La2S2HF (P-6m2, No. 187), at the lattice parameters of La2Se2HF by rSCAN -> orientationally averaged effective hole mass (harmonic average) 1.101 m_0
Zr4NbCN4 (R3m), +1.2% biaxial strain in the (0001) plane by DFT (r2SCAN) -> lattice strain perpendicular to the (0001) planes -0.844 %
GaV4C2As (P-6m2, No. 187) by DFT (PBEsol) -> DOS near E_F (about ±0.2 eV) 0.547 states/eV per atom, Voigt–Reuss–Hill shear modulus 130.6 GPa, Hill Young's modulus E_H 322.1 GPa, elastic stiffness coefficient c11 348.5 GPa, elastic stiffness coefficient c12 103.8 GPa, elastic stiffness coefficient c13 144.0 GPa
H8As2ClF (F-43m, No. 216) by vdW-DF3-opt1 -> E_form -0.2 eV/atom
SnPb6O8 (Fm-3m, No. 225) by N12 -> bulk modulus K 89 GPa
Hg2Cd5Se7 (R3m, No. 160) by DFT (r2SCAN) -> average volume per atom 29 Å³ per atom
Al3B2As5 (I-4m2, No. 119) by DFT (r2SCAN) -> calculated direct band gap 0.847 eV
Al3Cu3Ag (R3m, No. 160) by DFT (PBEsol) -> DOS near E_F (about ±0.2 eV) 0.298 states/eV per atom
Al2Co3Ta (P4/mmm, No. 123) by DFT-LDA -> average volume per atom 12 Å³ per atom
HfLi2F6 (P312, No. 149) by DFT (r2SCAN) -> calculated density 5.024 g/cm^3, mean NN distance 2.006 Å, a-axis lattice constant 5.107 Å, lattice parameter c 4.484 Å, average nearest-neighbor distance at the 6-coordinate Hf site 1.993 Å
rock-salt GeS (Fm-3m, No. 225), at 2 gigapascals by r2SCAN+rVV10 (remark: doubtful) -> bulk modulus K 85 GPa; vs measured: GeS (alpha-SnS type, Pnma) at ambient pressure: bulk modulus 40.7 GPa
IrTi8 (I4/mmm, No. 139) by DFT (r2SCAN) -> DOS near E_F (about ±0.2 eV) 1.680 states/eV per atom
C8H9NTe (P-1, No. 2) by SevenNet-0 (machine-learned potential) (remark: doubtful: it includes the strain energy of another functional's geometry) -> E_form -0.1 eV/atom
Ga2SeTe2 (Imm2, No. 44) by hybrid DFT (HSE06) -> calculated band gap 2.0 eV; vs measured: Ga2SeTe2 (defect zincblende with ordered vacancy planes, F-43m): band gap 1.22 eV (optical transmission and reflectance)
Sr2NCl (R-3m, No. 166) by DFT (r2SCAN) (remark: without LO-TO splitting) -> highest Γ-point phonon frequency 394 cm^-1
In3Cu12Fe (P4/mmm, No. 123), uniaxially strained by +3% along [100] by HSE12s -> net magnetic moment μ 0.2 μB/atom